Simulation summary

WSnS3Se in P3m1
functional: rev-vdW-DF2
average volume per atom: 21.0 Å³ per atom

L10 NiCu, (001)-plane biaxial strain: -2.4%
functional: DFT-LDA
average volume per atom: 10.3 Å³ per atom

magnesium metagermanate in C2/m
functional: PET-MAD-S 1.6 (machine-learned potential)
average volume per atom: 10.8 Å³ per atom
expt.: MgGeO3 (C2/c): volume 10.88 Å³/atom (293 K, diffraction)

AuPdCo$_{2}$Ge$_{4}$ in Pm
functional: PET-OMat-S (machine-learned potential)
average volume per atom: 15.5 Å³ per atom

Li6In5Ga in P3m1
functional: SevenNet-0 (machine-learned potential)
average volume per atom: 19.8 Å³ per atom

rhombohedral indium oxide
functional: PET-OMAD-S (machine-learned potential)
average volume per atom: 12.8 Å³ per atom
expt.: volume 12.61 Å³/atom (diffraction)

SiPbN2F2 in Cmmm, at 2.5 GPa
functional: CHGNet 0.3.0 (machine-learned potential)
average volume per atom: 12.1 Å³ per atom

ruthenium diselenide in P6$_{3}$/mmc
functional: PBE+D3(BJ)
average volume per atom: 19.6 Å³ per atom
expt.: RuSe2 (Pa-3): volume 17.41 Å³/atom (diffraction)

double perovskite Cs2CuBiCl6 in Fm-3m, at 2 GPa
functional: PBE+D3
average volume per atom: 28.2 Å³ per atom

PdPtNi2O4 in C2/m, +1.2% biaxial strain in the (100) plane
functional: DFT-LDA
average volume per atom: 10.3 Å³ per atom

Co$_{3}$Ag$_{2}$Cu in P3m1, (0001)-plane biaxial strain: -0.8%
functional: EAM (force field)
average volume per atom: 13.4 Å³ per atom

niobium nitride in Fm$\bar{3}$m, under an applied pressure of 3 GPa
functional: GGA-PBEsol
average volume per atom: 10.4 Å³ per atom
expt.: NbN (Fm-3m) at ambient pressure: volume 10.50 Å³/atom (diffraction)